Computed values

When a (100)-oriented tetragonal rutile SnO2 surface (7.2 Å thin film) is calculated with hybrid DFT (HSE06), the E_vac − E_VBM is 9.07 eV. Experiment gives SnO2 (P42/mnm) an ionisation energy of 7.9 eV (valence band maximum relative to vacuum).
When PtNiGe (space group Pmmn) is calculated with MACE-MPA-0 (machine-learned potential), the bulk elastic modulus is 176 GPa.
When monoclinic VSn2S2Se4 (space group C2/m, no. 12) is calculated with MS2, the mean density of states in a window of roughly ±0.2 eV centred on E_F is 0.405 states/eV per atom, the spin polarization around the Fermi energy is 56.78 % and the maximum site-projected spin moment is 1.423 μ_B.
When a (0001)-oriented alpha-quartz SiO2 surface (space group P3_221, no. 154) (9.1 Å thin film) is calculated with HSE06@PBE, the calculated minimum direct energy gap is 5.681 eV. In experiments on bulk SiO2 (P42/mnm), the optical gap is 8.75 eV (single crystal, 290 K, optical absorption threshold).
When the (11-20) surface of MgScGaO4 (space group R3m) (6.6 Å film) is calculated with DFT (PBE), the E_vac − E_VBM is 5.96 eV.
We ran DFT (PBE) on a (110)-oriented tetragonal ordered Cs0.5Na0.5Au surface (space group P4/mmm, no. 123) (5.6 Å thin film) and found that its E_vac − E_VBM is 3.15 eV.
We ran DFT (LDA) on a (111)-oriented Cu3Au-type MnNi3 surface (6.2 Å thin film) (remark: doubtful: it includes the strain energy of another functional's geometry) and found that its E_surf is 2.63 J/m2.
We ran DFT (PBE) on the neutral F interstitial (F_i) in rutile-type RuO2 (oxygen-rich, 24 atoms/cell) (remark: doubtful: it includes the strain energy of another functional's geometry) and found that its formation energy E_f is 2.18 eV.